{"compound": "MgSnCS", "space_group": "R3m, No. 160", "system": "(11-20) face, 3.8 Å thin film", "method": "r2SCAN meta-GGA", "calculated band-gap energy [eV]": 1.1}
{"compound": "CaMnSi", "space_group": "P4/nmm, No. 129", "system": "(100) face, 7.8 Å thin film", "method": "DFT-LDA", "calculated band-gap energy [eV]": 0.0}
{"compound": "AlNbAs₂Br₂", "space_group": "Pm, No. 6", "system": "atomically thin sheet, 1L", "method": "HSE06@PBE", "calculated band-gap energy [eV]": 1.1}
{"compound": "Fe2NiNO", "space_group": "I4mm", "system": "(110) surface, 4.0 Å film", "method": "GGA-PBE", "calculated band-gap energy [eV]": 0.0}
{"compound": "Ba₂SnO₄", "system": "(001) thin film, t ≈ 13 Å, outermost Ba atoms replaced with Sr", "method": "DFT-LDA", "calculated band-gap energy [eV]": 2.9}
{"compound": "LaY₃Sc₄O₁₂", "space_group": "Pm, No. 6", "method": "HSEsol", "calculated band-gap energy [eV]": 6.1}
{"compound": "3R-MoSSe", "space_group": "R3m", "system": "sheet, 3 layers", "method": "HSE06 hybrid DFT", "calculated band-gap energy [eV]": 0.9, "observed": "MoSSe (P3m1): optical gap = 1.78 eV (film, 1 layer, 0 K, photoluminescence of the neutral exciton)"}
{"compound": "HfPtGe₂", "space_group": "Pmn2₁, No. 31", "method": "r2SCAN+rVV10+SOC", "calculated band-gap energy [eV]": 0.0}